- AgTl4AlSe8 (P-42m): DFT-HSE06 calculated lowest direct band-gap energy E_dir 0.710 eV
- magnesium chromate (Cmcm), on the lattice of MgMoO4: DFT-HSE06 calculated lowest direct band-gap energy E_dir 3.686 eV
- CdZn4Se5 (R3m): HISS calculated lowest direct band-gap energy E_dir 2.372 eV; vs experiment: Cd0.2Zn0.8Se (alloy, zincblende, F-43m): band gap 2.37 eV (film, 300 K, spectroscopic ellipsometry)
- orthorhombic ZnSiN2 (Pna21): r²SCAN+D3(BJ) calculated lowest direct band-gap energy E_dir 4.226 eV
- Sr2TaNO3 (Cmcm): evGW0@PBEsol calculated lowest direct band-gap energy E_dir 2.131 eV
- Cd3Mg2S4Te (R3m): DFT-PBEsol calculated lowest direct band-gap energy E_dir 0.441 eV
- SrMgS2O8 (R-3), on the lattice of BaMgS2O8: DFT-HSE06 calculated lowest direct band-gap energy E_dir 7.723 eV
- La2SSe2 (Immm): MS2 calculated lowest direct band-gap energy E_dir 1.877 eV
- ScGaAl2N4 (R3m), +2.25% biaxial strain in the (0001) plane, other dimensions held: AM05 calculated lowest direct band-gap energy E_dir 2.525 eV
- ZrSiO4 (I41/amd): AM05 calculated lowest direct band-gap energy E_dir 4.877 eV
- BaCaAs2 (P-6m2), -1% uniaxial strain along [1-100]: mBJ calculated lowest direct band-gap energy E_dir 1.056 eV
- cubic SrTiO3 (Pm-3m), +1.12% shear strain between [110] and [001]: DFT-HSE06 calculated lowest direct band-gap energy E_dir 3.643 eV; vs experiment: unstrained SrTiO3 (cubic perovskite, Pm-3m): smallest direct gap 3.75 eV (Γ-Γ)
- Ti3Pt3PbSi2 (Imm2), on the lattice of Ti3Pt3GeSi2: LAK calculated lowest direct band-gap energy E_dir 1.356 eV
- Mg6HfO8 (Fm-3m): DFT-HSE06 calculated lowest direct band-gap energy E_dir 6.252 eV
- CaC2N2Se2 (C2/c), +3.6% uniaxial strain along [010]: DFT-HSE06 calculated lowest direct band-gap energy E_dir 4.157 eV
- Ge3S2Se4 (P3m1): HSE06+D3(BJ) calculated lowest direct band-gap energy E_dir 0.987 eV